DFT results

| crystal | space group | system | method | remark | result | experimental value |
|---|---|---|---|---|---|---|
| Ti₂WGe₆ (titanium tungsten germanide) | C222 | - | PET-OMAD-S (machine-learned potential) | - | volume per atom 15.2 A^3/atom | - |
| InGaAlN₃ (indium gallium aluminum nitride) | P3m1 | Cd incorporated on the In sublattice (site 1 of 2), on 1 of 6 sublattice sites | PBEsol | - | energy of substitution 1.80 eV | - |
| HfTaTe4 | P2/m | sheet, 1 layer | rev-vdW-DF2 | - | calculated energy gap 0.00 eV | - |
| CSi₅ | P3m1 | neutral Si vacancy (site 2 of 5), supercell of 24 atoms, under silicon-rich conditions | PET-OMAD-S (machine-learned potential) | - | formation enthalpy 1.98 eV | - |
| germanium | Cmcm | - | r²SCAN | - | volume per atom 22.9 A^3/atom | Ge (Fd-3m): volume = 22.63 Å³/atom (298 K, diffraction) |
| Ni2AlSb | Pmn21 | - | optB88-vdW | doubtful: it relaxed to a cell whose proportions differ from the given one's by over 8% | DOS within ~0.4 eV of E_F 0.383 states/eV per atom | - |
| HfSnS₂Se₂ | C2 | Sb incorporated on the Sn sublattice, on 1 of 5 sublattice sites | PBE | - | net spin magnetization integrated over the cell 0.992 μB; maximum local spin moment 0.109 μB | - |
| NbSe₂Br₂ | P-1 | - | HSE06 | - | calculated energy gap 1.74 eV | - |
| TiNbSi₂ (titanium niobium silicide) | Immm | (100)-oriented surface, slab thickness = 3.6 Å | PET-MAD-S 1.6 (machine-learned potential) | - | E_surf 1.93 J m-2 | - |
| PbCdTe2 | R-3m | - | LDA | doubtful | DOS within ~0.4 eV of E_F 0.188 states/eV per atom | - |
| TaMoO₄ (tantalum molybdenum oxide) | P2₁/c | - | PET-OMat-S (machine-learned potential) | - | volume per atom 11.4 A^3/atom | - |
| Hf₃Nb₅C₇N | Amm2 | - | r²SCAN | - | volume per atom 11.6 A^3/atom | - |
| Ga₂AlAs₃ (gallium aluminum arsenide) | Cc | - | MACE-MPA-0 (machine-learned potential) | - | G_VRH 32.88 GPa; polycrystalline Young's modulus (Hill) 85.61 GPa; maximum phonon frequency at Γ (simulation cell) 325.2 cm-1; Hill-averaged Poisson ratio 0.302; hardness (Vickers, empirical estimate) 4.964 GPa; aggregate compressional wave velocity V_P 5.032 km/s | - |
| BaLiTeF | P4/nmm | (100) surface, 8.9 Å film | rSCAN | - | CBM depth below vacuum 1.71 eV | - |
| Cu | - | (001) film, about 7 Å thick | PBE | - | DOS within ~0.2 eV of E_F 0.322 states/eV per atom | - |
| RhCu₂ intermetallic | I4/mmm | (001)-oriented surface, slab thickness = 5.5 Å | PW91 | - | DOS within ~0.2 eV of E_F 1.190 states/eV per atom | - |
| γ′-WCo₃ | - | - | PBE | - | DOS within ~0.4 eV of E_F 0.791 states/eV per atom; spin polarisation in the vicinity of the Fermi level -11.39 %; maximum local spin moment 0.315 μB | - |
| Hf₂N₂S | P6₃/mmc | - | SevenNet-l3i5 (machine-learned potential) | - | bulk modulus B 166 GPa | - |
| cobalt monoboride(001) slab | Pnma | slab thickness = 3.9 Å | PBE | - | work function Φ 5.23 eV | - |
| pyrite platinum diphosphide | - | - | PBE | - | calculated energy gap 1.17 eV | - |
| CdZn₂SSe₂ | Cm | - | PBE | - | electron band mass 0.10 m_0 | - |
| ScInN₂ (scandium indium nitride) | P4/mmm | Cd incorporated on the In sublattice, on 1 of 8 sublattice sites | PBE | doubtful: it includes the strain energy of another functional's geometry | energy of substitution 1.17 eV | - |
| AlInGa₄P₃As₃ | P1 | - | PBEsol | - | bulk modulus B 74 GPa | - |
| NiCdSn₂ intermetallic | P-3m1 | (10-10)-oriented surface, slab thickness = 11.0 Å | PBEsol | - | work function Φ 4.28 eV | - |